DFT results

Sn3P2Se6 (P-3), keeping the Sn3As2Se6 lattice by LAK => theoretical smallest direct gap 1.078 eV
La2Cs2TeSe3 (P3m1), +3% (11-20) biaxial strain by evGW0@r2SCAN => theoretical smallest direct gap 3.340 eV
TaBiO4 (I4_1/amd) by r2SCAN => theoretical smallest direct gap 3.834 eV [experiment: TaBiO4 (P-1): band gap 3.06 eV (powder, UV-vis diffuse reflectance)]
Al2CaS4 (I422), -0.8% uniaxial deformation along [100] by GW (G0W0@r2SCAN) => theoretical smallest direct gap 5.636 eV [experiment: unstrained Al2CaS4 (Fddd): band gap 4.63 eV (single crystal, 300 K, optical energy gap)]
Nb2Re2S7Te (Pm) by HSEsol => theoretical smallest direct gap 1.610 eV
RbLiSe (P4/nmm), +2.4% uniaxial strain along [100], other dimensions held by PBE0@PBE => theoretical smallest direct gap 4.063 eV
TaGaSrSe5 (C2/c) by HSE06 => theoretical smallest direct gap 0.285 eV
FeAcLiH6 (P3m1), -0.5% uniaxial deformation along [0001] by r2SCAN+SOC => theoretical smallest direct gap 1.085 eV
PbRbP (P6_3mc), keeping the RbPbAs lattice by MVS => theoretical smallest direct gap 1.037 eV
MgPb5Se3Te3 (P3m1), -4.5% (11-20) biaxial strain by HSE06 => theoretical smallest direct gap 0.736 eV, energy relative to the unstrained cell 34.35 meV/atom, mean in-plane stress, positive in tension -4.424 GPa
Sn4HfSe10 (P-3m1), -1.5% (0001) biaxial strain by rev-vdW-DF2 => theoretical smallest direct gap 0.714 eV
TaNa3F8 (C2/c), +1% (100) biaxial strain by r2SCAN => theoretical smallest direct gap 5.592 eV
CsPbBr3 (Cmcm) by WC => theoretical smallest direct gap 2.784 eV
SrB2O4 (Cccm), keeping the CaB2O4 lattice by r2SCAN => theoretical smallest direct gap 6.312 eV
Mo3Se4Te2 (P3m1), at 1 GPa by r2SCANh => theoretical smallest direct gap 1.281 eV
R-phase FeBiO3 by HSE06 => theoretical smallest direct gap 3.567 eV, largest spin moment on one atom 4.065 μB [experiment: ordered moment 3.7 μB (perovskite, for Fe, neutron diffraction)]